Calculated properties

compound  symmetry  case  theory  volume per atom [Å³/atom]  lab value
geikielite (magnesium metatitanate)  -  -  LAK  10.4  volume = 10.25 Å³/atom (diffraction)
Pb2ZnF6  I4/mmm  at 2.5 GPa  optB88-vdW  13.7  -
thallium lead iodide (TlPbI$_3$)  No. 221  -  revPBE  53.8  TlPbI3 (Cmcm): volume = 40.81 Å³/atom (diffraction)
samarium monosulphide (SmS)  No. 225  uniaxial strain ε = +1% along [110]  DFT (PBEsol)  23.1  unstrained SmS (Fm-3m): volume = 23.15 Å³/atom (diffraction)
SnGeSi  Cm  +1.6% biaxial strain in the (001) plane  DFT (PBE)  26.9  -
thortveitite (scandium disilicate)  No. 12  under biaxial strain of -3% in the (001) plane  rigid-ion Morse (force field)  11.3  unstrained Sc2Si2O7 (C2/m): volume = 11.47 Å³/atom (diffraction)
Ga2BC2  I4/mmm  -  SevenNet-l3i5 (machine-learned potential)  10.8  -
KMgAs  P4/nmm  +1.5% biaxial strain in the (100) plane  PET-OMAD-S (machine-learned potential)  27.0  -